Computed values

compound & space group & case & method & remark & volume [Å3/atom] & measured \\
\hline
In$_{2}$AlSb$_{3}$ & C222 & - & DFT (r2SCAN) & - & 33.2 & - \\
ordered Mg$_{0.5}$Zn$_{0.5}$O & P3m1 & +1% equibiaxial strain in (0001) & rigid-ion Morse (force field) & - & 11.9 & - \\
VMo$_{3}$Ge$_{4}$Si$_{4}$ & Imm2 & +2.4% equibiaxial strain in (001) & DFT (r2SCAN) & - & 14.6 & - \\
PdCo$_{3}$ & R-3m & -2.25% equibiaxial strain in (0001) & PET-OMat-S (machine-learned potential) & - & 11.8 & - \\
TiO$_{2}$ & Fd-3m & - & DFT (PBEsol) & - & 24.1 & TiO2 (P42/mnm): volume = 10.39 Å³/atom (diffraction) \\
BaPbO$_{3}$ & Imma & - & DFT (r2SCAN) & - & 15.8 & volume = 15.44 Å³/atom (diffraction) \\
TiMoN2 & Pmm2 & - & vdW-DF-cx & - & 9.7 & - \\
ordered MoS$_{0.25}$Se$_{1.75}$ & Pm & - & rVV10 & - & 21.0 & - \\
NiO & P42/mmc & -1% uniaxial strain along [100] & DFT (r2SCAN) & - & 9.6 & unstrained NiO (Fm-3m): volume = 9.08 Å³/atom (diffraction) \\
SnCdO$_{2}$ & P4mm & under 6 GPa pressure & r²SCAN+rVV10 & - & 14.7 & - \\
ordered Ba$_{0.875}$Ca$_{0.125}$HfO$_{3}$ & Pm-3m & - & SevenNet-l3i5+D3(BJ) (machine-learned potential) & - & 14.5 & - \\
Bi2FeAlO6 & C2/m & at 8 GPa & AM05 & - & 10.5 & - \\
ordered Ga$_{0.75}$Al$_{0.25}$As & P3m1 & - & DFT (PBEsol) & - & 22.8 & - \\
ordered Ga$_{1.5}$Al$_{0.5}$O$_{3}$ & Cm & - & GFN1-xTB (tight binding) & - & 11.1 & - \\
ordered PbTi$_{0.5}$Zr$_{0.5}$O$_{3}$ & Amm2 & - & DFT (PBEsol) & - & 13.4 & - \\
KFe$_{2}$BiAs & I4mm & +0.75% equibiaxial strain in (100) & WC & - & 21.3 & - \\
ordered Ca$_{0.5}$Sr$_{0.5}$TiO$_{3}$ & P4mm & +1.5% equibiaxial strain in (001) & rigid-ion Morse (force field) & doubtful & 11.9 & - \\
TaWTi6C8 & P2/m & - & GFN1-xTB (tight binding) & - & 9.5 & - \\
VO$_{2}$ & I4/mmm & +0.5% equibiaxial strain in (100) & DFT (PBEsol) & - & 23.1 & unstrained VO2 (P21/c): volume = 9.84 Å³/atom (diffraction) \\
ordered In$_{0.75}$Ga$_{0.25}$N & Pm & - & DFT (PBEsol) & - & 14.4 & - \\
CrMnNi$_{2}$As$_{2}$ & P-62m & - & DFT (PBEsol) & - & 12.8 & - \\
ZrTaSi2 & R-3m & - & DFT (PBE) & - & 18.3 & - \\
CoGe2 & Cmce & - & DFT (PBEsol) & - & 14.1 & - \\
ordered Sn$_{0.5}$Ge$_{0.5}$ & R3m & +0.5% equibiaxial strain in (0001) & PET-MAD-S 1.6 (machine-learned potential) & - & 29.4 & - \\
MgCu$_{2}$O$_{3}$ & P4mm & - & DFT (LDA) & - & 11.2 & MgCu2O3 (Pmmn): volume = 9.94 Å³/atom (diffraction) \\
ordered Hg$_{0.5}$Zn$_{0.5}$Te & R3m & +2% equibiaxial strain in (0001) & Stillinger-Weber (force field) & - & 31.5 & - \\
Mg$_{2}$TaSb$_{3}$O$_{12}$ & Cmm2 & - & DFT (PBEsol) & - & 11.4 & - \\
VTa$_{2}$NbSe$_{8}$ & Pmmm & - & DFT (PBEsol) & - & 22.0 & - \\
RuTe2 & Pa-3 & - & revPBE & - & 23.0 & volume = 21.75 Å³/atom (diffraction) \\
Cd2AsBr & R3m & - & SevenNet-l3i5+D3(BJ) (machine-learned potential) & - & 30.6 & - \\
hexagonal NbB$_{2}$ & - & -1% uniaxial deformation along [0001] & DFT (r2SCAN) & - & 9.2 & - \\
BaPbTi2O6 & Amm2 & - & DFT (PBE) & - & 13.3 & - \\